Simulation summary

HSE06+D3 gives TmAu2 (I4/mmm) a cell parameter a of 3.597 Å and a c of 8.825 Å. Experiment gives it a = 3.648, c = 8.9 Å (MoSi2 type).
B3LYP gives rhombohedral KIO3 (R3m) a cell parameter a of 6.324 Å and a c of 8.425 Å.
B3LYP gives 1T-TiSe2 (P-3m1) (remark: it relaxed far from the starting structure) a cell parameter a of 3.628 Å and a c of 8.991 Å. As measured, it has a = 3.53 Å (hexagonal).
r²SCAN gives half-Heusler HfPdSn a cell parameter a of 6.317 Å. As measured, it has a = 6.299 Å (diffraction).
r2SCAN+D3 predicts that Na2SiO3 (Cmc2_1) has a cell parameter a of 10.461 Å, a b-axis lattice constant of 6.030 Å and a c of 4.764 Å. In the lab, it shows a = 10.43, b = 6.02, c = 4.81 Å (diffraction, on the paper's own axes).
OFR2 predicts that alpha-BeH2 (Ibam) has a cell parameter a of 4.070 Å, a b-axis lattice constant of 8.904 Å and a c of 7.620 Å. Measurements on it find a = 4.16, b = 9.082, c = 7.707 Å (diffraction, on the paper's own axes).
GGA-PBE predicts that hexagonal TaSi2 has a cell parameter a of 4.806 Å. Experimentally, it has a = 4.782, c = 6.569 Å (CrSi2 type, hexagonal).
r2SCAN+D4 gives Ta5Ge3 (I4/mcm) a cell parameter a of 6.618 Å and a c of 12.003 Å. Experiment gives it a = 6.599, c = 12.01 Å (α).
rev-vdW-DF2 predicts that hexagonal NbSi2 has a cell parameter a of 4.806 Å and a c of 6.607 Å. As measured, NbSi2 (P6222) has a = 4.797 Å (hexagonal).
OFR2 gives alpha-ZrCr2 a cell parameter a of 7.084 Å. When it is measured, a = 7.207 Å (C15).
PBE0 predicts that stannite-type Cu2CdSnSe4 has a cell parameter a of 5.874 Å and a c of 11.490 Å. In the lab, it shows a = 5.832 Å (tetragonal).
r2SCANh predicts that AlB2-type TaB2 has a cell parameter a of 3.092 Å and a c of 3.284 Å. In the lab, TaB2 (P6/mmm) shows a = 3.078, c = 3.265 Å (AlB2 type).
HSEsol gives paraelectric CsH2PO4 a cell parameter a of 4.871 Å, a b-axis lattice constant of 6.272 Å, a c of 7.962 Å and a lattice parameter β of 109.81 °. Measurements on it find a = 7.912, b = 6.383, c = 4.88 Å (X-ray diffraction, on the paper's own axes).
AM05 gives SrSeO4 (P21/c) a cell parameter a of 6.892 Å, a b-axis lattice constant of 7.403 Å, a c of 8.676 Å and a lattice parameter β of 126.56 °. When it is measured, b = 7.34 Å (single crystal, single-crystal X-ray diffraction, on the paper's own axes).
LDA predicts that BaFeF4 (Cmc2_1) has a cell parameter a of 4.140 Å, a b-axis lattice constant of 14.442 Å and a c of 5.637 Å. In experiments on BaFeF4 (Cmc21), a = 4.24 Å (on the paper's own axes).
GGA-PBE gives FeCr2O4 (Fd-3m) a cell parameter a of 8.380 Å. Measurements on FeCr2O4 (Fd-3m) find a = 8.35 Å (chromite, spinel).
r2SCAN+D3 gives EuF2 (Fm-3m) a cell parameter a of 5.788 Å. Measurements on it find a = 5.84 Å (powder diffraction).
GGA-PBE gives AlB2-type YB2 (P6/mmm) a cell parameter a of 3.294 Å and a c of 3.862 Å. In the lab, it shows a = 3.304, c = 3.846 Å (AlB2 type).
LAK gives orthorhombic LaGaO3 a cell parameter a of 5.561 Å, a b-axis lattice constant of 7.875 Å and a c of 5.569 Å. Experiment gives it a = 3.875 Å (perovskite, on the paper's own axes).
revPBE gives BaPd(IO3)4 (P1) (remark: it relaxed far from the starting structure) a cell parameter a of 6.348 Å, a b-axis lattice constant of 7.833 Å, a c of 8.466 Å, an α of 106.01 °, a lattice parameter β of 95.60 ° and a unit-cell parameter γ of 112.75 °.
B3LYP predicts that CsCl-type LuPd has a cell parameter a of 3.480 Å. In experiments on it, a = 3.422 Å (diffraction).
r2SCAN+D4 gives C15 LaRu2 (Fd-3m) a cell parameter a of 7.660 Å. Measurements on it find a = 7.702 Å (cubic Laves phase, MgCu2 type).
HSEsol predicts that TmPO4 (I41/amd) has a cell parameter a of 6.760 Å and a c of 5.902 Å. Experimentally, it has a = 6.83, c = 5.98 Å (xenotime, single crystal, single-crystal X-ray diffraction).
r²SCAN predicts that MnP-type NiSi (Pnma) has a cell parameter a of 5.105 Å, a b-axis lattice constant of 3.353 Å and a c of 5.559 Å. Measurements on it find a = 5.15, b = 3.35, c = 5.6 Å (powder, X-ray diffraction, on the paper's own axes).
RPBE gives Li2PbGeS4 (I-42m) a cell parameter a of 6.572 Å and a c of 8.295 Å. Experiment gives it a = 6.522, c = 7.76 Å (tetragonal, 173 K).
r²SCAN gives TbInO3 (P63cm) a cell parameter a of 6.310 Å. In experiments on TbInO3 (P63cm), a = 6.319, c = 12.295 Å (hexagonal YMnO3 type).
PBE+D3 gives orthorhombic alpha-CuSCN a cell parameter a of 6.541 Å, a b-axis lattice constant of 10.997 Å and a c of 7.085 Å. In the lab, CuSCN (Pbca) shows a = 6.662, b = 10.994, c = 7.224 Å (diffraction, on the paper's own axes).
LAK predicts that HgCdSBr (Cmmm) has a cell parameter a of 9.910 Å, a b-axis lattice constant of 17.257 Å and a c of 5.572 Å.
r2SCAN0 gives CoPS3 (C2/m) a cell parameter a of 5.938 Å, a b-axis lattice constant of 10.293 Å, a c of 6.950 Å and a lattice parameter β of 106.63 °. Experiment gives it a = 5.844, b = 10.127, c = 6.562 Å (monoclinic C2/m, diffraction, on the paper's own axes).
r2SCANh predicts that cubic perovskite RbCoF3 has a cell parameter a of 4.106 Å. As measured, it has a = 4.141 Å.
r2SCAN+D3 predicts that C14 Laves phase NbFe2 (P6_3/mmc) has a cell parameter a of 4.864 Å and a c of 7.914 Å. In experiments on it, a = 4.82, c = 7.87 Å (MgZn2 type, inclusions in sintered Nd-Fe-B magnet).
r2SCAN+D3 predicts that NbN (Fm-3m) has a cell parameter a of 4.395 Å. Experiment gives NbN (Fm-3m) a = 4.39 Å (cubic, 298 K).